Calculated properties

DFT-PBE gives ZnGeN2 (space group R3m) (remark: without LO-TO splitting) a highest phonon wavenumber at q = 0 (without LO–TO splitting) of 725 cm-1. In experiments on ZnGeN2 (Pna21), the highest zone-centre phonon is 785.9 cm⁻¹ (single crystal, polarized micro-Raman).

DFT-PBE predicts that N2TaZr (space group P-6m2, no. 187) (-0.75% uniaxial strain along [11-20]) (remark: without LO-TO splitting) has a highest phonon wavenumber at q = 0 (without LO–TO splitting) of 640 cm-1.

DFT (LDA) gives rock-salt InAs (space group Fm-3m) (-0.8% biaxial strain in the (111) plane) a volume per atom of 22 A^3/atom. Experimentally, unstrained InAs (F-43m) has a volume of 27.79 Å³/atom (diffraction).

DFT-PBEsol predicts that Co2Si3TaZr2 (space group Cmc21, no. 36) has a volume per atom of 15 A^3/atom.

DFT-PBEsol gives CNTaV (space group P3m1, no. 156) (+3% biaxial strain in the (10-10) plane) a volume per atom of 10 A^3/atom.

AM05 gives AgSn (space group P-6m2, no. 187) an electronic DOS in a window of about ±0.2 eV centered on the Fermi energy of 0.333 states/eV per atom and an average Fermi velocity of 12.14 10⁵ m/s.

PW91 predicts that a 2D form of CdCl4Zn (+1% biaxial strain in its plane) has a theoretical minimum direct energy gap of 3.949 eV.

DFT-PBEsol gives ZrP (space group Fm-3m) (at 5 GPa) (remark: without LO-TO splitting) a highest phonon wavenumber at q = 0 (without LO–TO splitting) of 354 cm-1.

PBE+D3(BJ) gives AsBrMo (space group P-6m2, no. 187) a cell length a of 3.150 Å, a c lattice constant of 13.41 Å, a ρ of 7.226 g/cc and an avg. NN distance rNN of 2.612 Å.

DFT (LDA) predicts that h-BN (-0.8% uniaxial strain along [0001]) has a strain energy of 0.200 meV/atom and a uniaxial stress σ (positive in tension) of -0.271 GPa.

HSE06@PBE gives Ga2SeTe (space group P-6m2, no. 187) (-3% uniaxial strain along [1-100], other dimensions held) a theoretical Eg of 1.0 eV. As measured, GaTe0.5Se0.5 (alloy, monoclinic, C2/m) has a band gap of 1.8 eV (nanostructure, photoluminescence).

DFT (r2SCAN) predicts that gamma-Li3PS4 has a volume per atom of 20 A^3/atom.

DFT-PBE gives delta′-Ti2N (space group I41/amd) (-0.8% biaxial strain in the (001) plane) an electronic DOS in a window of about ±0.2 eV centered on the Fermi energy of 0.426 states/eV per atom, a strain energy of 2.394 meV/atom and an average in-plane stress (σxx + σyy)/2 (tensile > 0) of -3.744 GPa.

PBE+D3(BJ) gives ZrVS4 (space group P-6m2) (-0.5% biaxial strain in the (0001) plane) an εzz (z normal to the (0001) plane) of 0.253 %.

MEAM (force field) predicts that Co7Ni (space group Pmm2, no. 25) has a softest optical mode frequency at q = 0 (negative if unstable) of 155.9 cm-1.

DFT-PBEsol predicts that Au2CSV (space group P-6m2, no. 187) has an electronic DOS in a window of about ±0.2 eV centered on the Fermi energy of 0.798 states/eV per atom.